According to PET-OMAD-S (machine-learned potential), Au3Sn (space group Pmmn) (remark: without LO-TO splitting) has a highest-frequency Γ mode without LO–TO splitting of 143 cm^-1.

At the MS-PBEl level, TaRe3 (space group P2/m) shows a computed energy gap of 0.00 eV.

According to HSEsol, monoclinic Ba2BiTaO6 (+1% uniaxial strain along [001]) has a computed energy gap of 3.41 eV. In experiments on Ba2BiTaO6 (R-3), the band gap is 3.2 eV (film, 40 nm, optical absorption).

At the WC level, SnB2TiSe6 (space group R-3) shows a cell volume per atom of 22.7 Å³/atom.

According to HSE03, Ru2O5 (space group C2/m) has a computed energy gap of 0.00 eV.

At the DFT (PBEsol) level, Cs2PtCl2Br2 (space group Pmm2) (-3% biaxial strain in the (001) plane) shows a cell volume per atom of 36.6 Å³/atom.

At the DFT (PBEsol) level, Ba2GaSbO6 (space group Fm-3m) shows a computed energy gap of 0.47 eV.

According to DFT (r2SCAN), Ba2MgCdZn2Se6 (space group C2/m) (-0.8% biaxial strain in the (010) plane) has a strain energy E_s of 0.700 meV/atom and a mean in-plane stress σ_∥ (positive = tensile) of -0.544 GPa.

According to DFT (PBEsol), Al6N5P (space group P31m) has a total (electronic + ionic) dielectric constant of 10.8.

At the DFT (r2SCAN) level, AcScSeO6 (space group P312) shows a ρ of 5.965 g/cm³, a mean nearest-neighbour (NN) spacing of 1.920 Å, a cell length a of 5.227 Å, a c of 5.258 Å and a ⟨d⟩ from the Se site to its 6 NNs of 1.808 Å.

According to DFT (r2SCAN), CsBiS2 (space group R-3m) has a cell volume per atom of 30.8 Å³/atom.

According to rev-vdW-DF2, magnesium telluride (space group R-3m) (-1% uniaxial strain along [11-20]) (remark: without LO-TO splitting) has a highest-frequency Γ mode without LO–TO splitting of 253 cm^-1.

At the hybrid DFT (HSE06) level, Zr2RuZn (space group P4/mmm) shows a computed energy gap of 0.00 eV.

According to DFT (PBEsol), PdPt2Te3Se3 (space group R3) has an average DOS within approximately ±0.4 eV of the Fermi level of 0.391 states/eV per atom, a VRH shear modulus G of 35.25 GPa, a Hill-averaged Young's modulus of 90.70 GPa, a maximum zone-centre vibrational frequency of the computational cell of 195.6 cm^-1, a PdTeSe–PtTeSe mixing energy (P3m1 endmembers as reference) of 2.396 meV/atom and a Poisson's ratio (Voigt–Reuss–Hill average) of 0.286.

According to SOGGA, LaScTe (space group P4/nmm) has a formation energy from the elements of -1.02 eV/atom.

At the HSE06+D3 level, IBrCl2 (space group P-1) shows a cell volume per atom of 35.3 Å³/atom.